Simulation summary

| formula | symmetry | case | functional | average volume per atom [Å³ per atom] | lab value |
|---|---|---|---|---|---|
| MgGeP2 (magnesium germanium diphosphide) | I-42d | - | SCAN | 21.9 | - |
| Cu2CdGeTe4 | P1 | - | r2SCAN | 29.0 | - |
| BeZnSi2As4 | I-4 | - | r2SCAN | 20.2 | - |
| Ca2Pt2Al | Immm | +1.5% uniaxial strain along [001] | PET-OMat-S (machine-learned potential) | 21.9 | - |
| In2Cu3 | R-3m | - | PBEsol | 16.6 | - |
| Sc3HfZn4 | P4/mmm | - | PBEsol | 17.8 | - |
| LaPtO4 | P-1 | - | PBEsol | 14.1 | - |
| Nb2V3N5 | P-6m2 | - | PBEsol | 9.3 | - |
| YBO2Se | Cmc2_1 | -1.2% [010] uniaxial strain | PBEsol | 18.9 | - |
| Sr3Bi2Te6 | R-3m | - | rev-vdW-DF2 | 36.0 | - |
| BaAg2As2 | I4/mmm | at 2 GPa | PBEsol | 22.0 | BaAg2As2 (I4/mmm) at ambient pressure: volume 23.02 Å³/atom (295 K, diffraction) |
| Ni (nickel) | - | - | r2SCAN | 10.5 | volume 10.94 Å³/atom (293 K, diffraction) |
| HgSb2SeSCl2 | Cm | - | r2SCAN | 29.0 | - |
| HgTlN3O6 | R3 | - | HSE06 | 15.3 | - |
| SrCuAs | P6_3/mmc | - | PBEsol | 21.7 | - |
| Ru2RhNiAl4 | P4mm | - | r2SCAN+rVV10 | 12.8 | - |